r2SCAN gives the (310) magnesium tantalate surface (space group Pbcn) a specific surface energy of 1.32 J m⁻². r2SCAN predicts that Ta2VC3 (space group P-3m1) has an atomic volume of 10.5 A^3/atom. G0W0 with spin-orbit coupling gives Ba3ZnON2 (space group P4/mmm) a computed E_g of 1.31 eV. HSE06 predicts that β-tellurium trioxide has a computed E_g of 3.00 eV. In experiments on it, the band gap is 3.25 eV (VF3-type rhombohedral (phase I, beta-TeO3), powder). r2SCAN predicts that the (120) AgMg2AlS4 surface (space group Pmn2_1) has a specific surface energy of 0.56 J m⁻². r²SCAN+rVV10 predicts that the (101) Ag2MgGeTe4 surface (space group I-4) (remark: may be polar) has a specific surface energy of 0.44 J m⁻². r2SCAN predicts that LaIr2Zn2 (space group I4/mmm) has a shear modulus of elasticity of 27 GPa and an elastic modulus of 75 GPa. r2SCAN predicts that a neutral vacant N site (Va_N) in Ti4BN3 (space group C2/m) has a total magnetic moment difference (cell with one vacancy minus perfect cell) of 0.00 Bohr magnetons. r2SCAN predicts that the (010) surface of Mn3FeGe2 (space group Cm) has a specific surface energy of 1.22 J m⁻². G₀W₀@r²SCAN predicts that alpha-niobium dioxide has a computed G₀W₀ quasiparticle band gap of 1.27 eV. In the lab, NbO2 (I41/a) shows a band gap of 0.88 eV. r2SCAN gives Ba6Mg11F34 (space group P-1) a volumetric mass density of 4.30 g/cm^3, a signed distance to the hull of all other phases (positive above) of 2 meV atom⁻¹ and a cohesive energy (E_coh) of 5.16 eV per atom. r2SCAN predicts that Nb3AlN (space group Cmcm) has an atomic volume of 14.7 A^3/atom. r2SCAN gives the (10-10) NaNbO2 surface (space group P6_3/mmc) a specific surface energy of 1.62 J m⁻². HSE06 with spin-orbit coupling where it matters, over all directions gives α-strontium metasilicate (space group C2/c) an electron effective mass m* of 0.47 m_0. G₀W₀@r²SCAN gives ordered In0.25Al0.75P (space group P-43m) (start: r²SCAN) a minimum direct G0W0 band gap (r2SCAN starting point) of 2.68 eV and a lowest direct bandgap relative to the fundamental bandgap (one-shot GW from r2SCAN) of 0.00 eV. an optimally tuned hybrid (PBE-based, with a spin-orbit correction) predicts that ordered Sn0.5Ge0.5S2 (space group I-4) has a computed difference between the minimum direct gap and the fundamental gap with the optimally tuned hybrid functional of 0.00 eV.